87R-SiC (R3m): calculated and measured properties

Lattice constant a: calculated: HSE06 hybrid DFT 3.074 Å | lab: 3.073 Å (87R, hexagonal axes); 3.08 Å (75R)
Volume: calculated: r2SCAN+D4 10.26 Å³/atom; SG4 10.26 Å³/atom; PET-OMAD-S+D3(BJ) (machine-learned potential) 10.17 Å³/atom; PET-OMat-S+D3(BJ) (machine-learned potential) 10.27 Å³/atom; HSE06 hybrid DFT 10.28 Å³/atom; DFT (PBEsol) 10.33 Å³/atom; r2SCANh 10.27 Å³/atom; MACE-MPA-0 (machine-learned potential) 10.57 Å³/atom; r2SCAN meta-GGA 10.33 Å³/atom | lab: 10.35 Å³/atom (diffraction)
Lattice constant c: calculated: HSE06 hybrid DFT 218.7 Å | lab: 211.4 Å (84R)